Computed values

Sb4SSeTe4 [Pm], 2D form, layer count 1 / HSE06@PBE / calculated energy band gap: 1.20 eV
PdCdO2 [Pmna], (110) slab, t_film = 5.3 Å / PBE / calculated minimum direct energy gap: 0.786 eV
stishovite (silica), (110) slab, t_film = 11.9 Å / LDA / ionization potential: 8.25 eV; vs measured: SiO2 (amorphous): ionisation energy = 9.4 eV
KSb [P2_1/c] / PBE / unit-cell edge length a: 7.297 angstrom / b: 7.094 angstrom / lattice constant c: 13.58 angstrom / mass density: 3.355 g/cm³ / average distance from each atom to its closest neighbor: 3.239 angstrom / lattice parameter β (conventional cell): 115.0 degrees; vs measured: a = 7.156, b = 6.917, c = 13.355 Å (diffraction, on the paper's own axes), density = 3.52 g/cm³ (X-ray)